DFT results

According to GGA-PBEsol, La₂YAl₃O₉ (space group No. 65) (+0.8% biaxial strain in the (001) plane) has a mh* (harmonic average over directions) of 0.840 mₑ, a strain energy Es of 1.532 meV/atom and a half-trace of the in-plane stress tensor (compression negative) of 3.183 GPa.
According to SevenNet-l3i5 (machine-learned potential), ZnMn₂Se₄ (space group No. 227) has a V/N of 21.9 Å³/atom.
According to GGA-PBE, Lu₂TaNbO₈ (space group No. 3) (-1.2% biaxial strain in the (010) plane) (remark: doubtful) has an electron effective mass of 3.52 mₑ.
According to GGA-PBEsol, Y₂HfTiO₇ (space group No. 8) (+0.5% biaxial strain in the (100) plane) has a V/N of 15.3 Å³/atom.
According to DFT-LDA, IrAg (space group No. 166) has a DOS within ~0.2 eV of EF of 1.255 states/eV per atom, an average band velocity magnitude at EF of 3.502 10⁵ m/s and a maximum atom-resolved spin moment of 0.000 Bohr magnetons.
According to GGA-PBEsol, MgCd₃ZnTe₅ (space group No. 8) has a V/N of 32.8 Å³/atom.
Experiment gives Sc3BIn (Pm-3m) a volume of 18.96 Å³/atom (diffraction). At the GGA-PBEsol level, antiperovskite Sc3BIn (space group Pm-3m) shows a V/N of 20.0 Å³/atom.
At the PET-OMat-S (machine-learned potential) level, MnFe2 (space group C2/m) shows a Hill-averaged shear modulus GH of 67.01 GPa, an E_VRH of 174.0 GPa, a Poisson's ratio (Hill) of 0.298, a longitudinal sound speed in the polycrystalline material of 5.318 km/s, an aggregate shear-wave velocity VS of 2.851 km/s and a Debye temperature (elastic) of 423.8 K.